Simulation summary

| Compound | Symmetry | Case | Theory | Result | experiment |
|---|---|---|---|---|---|
| moissanite-6H (carborundum) | - | uniaxial [0001] strain of +1.6%, laterally clamped | GLLB-SC | calculated band gap 3.3 eV | unstrained SiC (6H, P63mc): band gap 2.86 eV (298 K, indirect) |
| trigonal Pt2Ge3 | P-3m1, No. 164 | - | PET-OMAD-S (machine-learned potential) | energy of formation -0.3 eV/atom | - |
| Pt2CuAl | P3m1 | on the lattice of Ag2CuAl | DFT (PBEsol) | density of states within about 0.2 eV of the Fermi level 0.415 states/eV per atom; mean Fermi velocity 5.715 10⁵ m/s; Drude plasma energy (mean over directions) 5.305 eV; Drude plasma energy (in the basal plane) 6.062 eV; Drude plasma energy (along c) 3.309 eV; resistivity times mean free path, ρλ (mean over directions) 13.16 10⁻¹⁶ Ω m² | - |
| rock-salt scandium monophosphide | - | pressure: 16 GPa | DFT (PBEsol) | volume 16 Å³/atom | ScP (Fm-3m) at ambient pressure: volume 18.74 Å³/atom (diffraction) |